DFT results

trigonal Ba3SrTa2O9 (space group P-3m1, trigonal), under biaxial strain of -4.5% in the (0001) plane / LDA / lattice parameter along the a axis: 5.609 Å / length of lattice vector c: 7.979 Å / mass density: 7.681 g/cm^3 / ⟨d_NN⟩: 2.138 Å / shortest O–X distance (X in the first shell): 1.886 Å / maximum first-shell O–neighbour separation r_max: 2.073 Å; vs experiment: unstrained Ba3SrTa2O9 (P-3m1): a = 5.95, c = 7.47 Å (powder)
K4HgAs2 (space group R-3m) / PBE+D3 / orientationally averaged effective hole mass (harmonic average): 1.752 mₑ
monoclinic CoAu2Cu (space group C2/m, monoclinic), under biaxial strain of +1% in the (100) plane / SevenNet-0 (machine-learned potential) / cell volume per atom: 15.3 Å3/atom
monoclinic Hf4CoCu (space group C2/m, monoclinic) / MACE-MPA-0 (machine-learned potential) (remark: without LO-TO splitting) / highest phonon wavenumber at q = 0 (without LO–TO splitting): 152 cm-1
Al3PAs2 (space group I-4m2) / GFN1-xTB (tight binding) / softest optical mode frequency at q = 0 (negative if unstable): 62.64 cm-1
monoclinic TaW7 (space group P2/m, monoclinic), ε = -2.25% along [001], all other strain components zero / PBEsol / D(E) averaged from about 0.2 eV below to about 0.2 eV above E_F: 0.398 states/eV per atom / energy difference ΔE with respect to the unstrained lattice: 15.17 meV per atom / uniaxial tensile stress (negative in compression): -12.56 GPa
monoclinic BiSbSe3 (space group C2, monoclinic) / WC / cell volume per atom: 26.7 Å3/atom
half-Heusler NiZnSb / LDA / D(E) averaged from about 0.2 eV below to about 0.2 eV above E_F: 0.352 states/eV per atom / mean Fermi speed: 8.945 10⁵ m/s
trigonal Ca6Sb3Br2Cl (space group P31m, trigonal) / PBE+D3(BJ) (remark: doubtful) / orientationally averaged effective hole mass (harmonic average): 0.792 mₑ
tetragonal V5Si2C (space group I4/mcm, tetragonal) / PBE / highest spin moment of any atom: 0.000 μB
cubic InFeO3 (space group Pm-3m, cubic), with the lattice vectors of LaFeO3 / r²SCAN / net magnetization: 0.80 Bohr magnetons per atom
ScAlO3 (space group R32), -1.5% biaxial strain in the (10-10) plane / PET-OMAD-S (machine-learned potential) / energy difference ΔE with respect to the unstrained lattice: 4.964 meV per atom / average in-plane stress (σ_xx + σ_yy)/2 (tensile > 0): -5.408 GPa
Zr2TiC (space group P63/mmc), +1.6% biaxial strain in the (0001) plane / r²SCAN / D(E) averaged from about 0.2 eV below to about 0.2 eV above E_F: 0.560 states/eV per atom
rhombohedral Li2BiNbO6 (space group R-3, rhombohedral) / PBE+U / calculated VBM–CBM gap: 1.16 eV
tetragonal Li2Ga5 (space group P4/mbm, tetragonal) / PET-OMAD-S (machine-learned potential) / softest optical mode frequency at q = 0 (negative if unstable): 44.27 cm-1
ordered In0.5Ga0.5Se, 2D sheet, ε_biax = +1% in plane / MACE-MPA-0 (machine-learned potential) (remark: without LO-TO splitting) / highest phonon wavenumber at q = 0 (without LO–TO splitting): 245 cm-1
tetragonal GaAlO3 (space group I4/mcm, tetragonal) / LDA / cell volume per atom: 9.1 Å3/atom
SnGeSi2Te8 (space group P3) / MACE-MPA-0 (machine-learned potential) / cell volume per atom: 50.5 Å3/atom
trigonal Mo4S2Se3Te3 (space group P3m1, trigonal) / rVV10 (remark: without LO-TO splitting) / highest phonon wavenumber at q = 0 (without LO–TO splitting): 391 cm-1
monoclinic GeC3O8 (space group C2, monoclinic), under biaxial strain of +3% in the (001) plane / optB88-vdW / calculated lowest direct bandgap: 4.423 eV
hexagonal Sr2Ag2AsSb (space group P-6m2, hexagonal) / PET-MAD-S 1.6 (machine-learned potential) / C44: 26.68 GPa / ν (Hill average): 0.237 / aggregate compressional wave velocity V_P: 3.808 km/s / isotropic aggregate V_S: 2.237 km/s / Debye temperature Θ_D from the average sound velocity: 246.8 K
orthorhombic potassium plumbate (K2PbO3) (space group Cmcm, orthorhombic) / PBE / formation enthalpy: -1.26 eV/atom
hexagonal Hf3Ir (space group P63/mmc, hexagonal), P = 5 GPa / PBE / D(E) averaged from about 0.2 eV below to about 0.2 eV above E_F: 1.083 states/eV per atom
BiFeO3 (space group R3c), spins ferromagnetic / PBE / net magnetization: 0.66 Bohr magnetons per atom; vs experiment: BiFeO3 (perovskite): saturation moment per atom = 0.01 μB (in a saturating field, 5 K, weak ferromagnetism of canted antiferromagnet, epitaxial film, SQUID magnetometry)